Simulation summary

We ran r2SCAN+rVV10 on NiCuAs in F-43m and found that its calculated band gap is 0.00 eV.
We ran DD-r2SCANH on AgZnPO4 in I-4 and found that its calculated band gap is 5.79 eV.
We ran HISS on Ti3InO in #221 and found that its calculated band gap is 0.00 eV.
We ran PBEsol+SOC on TaGe in I41md and found that its calculated band gap is 0.00 eV.
When ZnTlAlSe3Te in P1 is calculated with r²SCAN, the calculated band gap is 0.90 eV.
When magnesium silicon arsenide in #33 is calculated with GGA-PBEsol, the calculated band gap is 1.36 eV. In experiments on MgSiAs2 (I-42d), the band gap is 1.83 eV.
We ran HSE on Hf3ScN in Cmcm and found that its calculated band gap is 0.00 eV.
We ran r²SCAN on ST12 germanium and found that its calculated band gap is 0.71 eV.
When Hf2TiS3Se3 in P3m1 is calculated with HLE16, the calculated band gap is 0.37 eV.
When Ir5Ni in #123 (biaxial ε∥ = -1%, (110) plane) is calculated with HSE12, the calculated band gap is 0.00 eV.
We ran HISS on arsenic(III) selenide in #12 (uniaxial strain ε = +3% along [100]) and found that its calculated band gap is 1.35 eV. As measured, unstrained As2Se3 (amorphous) has an optical gap of 1.73 eV (300 K, bulk glass).
When HfTaIr4Zn2 in #123 is calculated with optB88-vdW, the calculated band gap is 0.00 eV.
We ran HSE on NbHfC in #156 (in the NbWC lattice) and found that its calculated band gap is 0.00 eV.
When LaLu2In3 in #123 is calculated with HSE, the calculated band gap is 0.00 eV.
When BiSeO in #139 (under 6 GPa pressure) is calculated with HSE, the calculated band gap is 1.00 eV.
When BaCa2Br6 in #162 is calculated with HISS, the calculated band gap is 6.46 eV.
We ran HSE on 15R-silicon carbide (uniaxial strain ε = +0.8% along [11-20]) and found that its calculated band gap is 2.77 eV. When unstrained SiC (15R, R3m) is measured, the band gap is 3.0 eV (indirect).
We ran r²SCAN on CaB2HfO6 in #167 (biaxial ε∥ = -1.2%, (0001) plane) and found that its calculated band gap is 5.71 eV.
We ran HSE on SrCuRuGe2 in I-4m2 and found that its calculated band gap is 0.00 eV.
We ran HSE on TaTi3C2 in #6 (in the HfTi3C2 lattice) and found that its calculated band gap is 0.00 eV.
When MgCd3SeTe3 in #156 (uniaxial strain ε = -0.75% along [11-20]) is calculated with HSE, the calculated band gap is 1.38 eV.
We ran HSE on Rb3TeO3F3 in R3 (on the lattice of Cs3TeO3F3) and found that its calculated band gap is 4.29 eV.
We ran HSE on TaTiGeSi3 in #5 and found that its calculated band gap is 0.00 eV.
We ran r2SCAN+SOC on Ti2AuC in P63/mmc and found that its calculated band gap is 0.00 eV.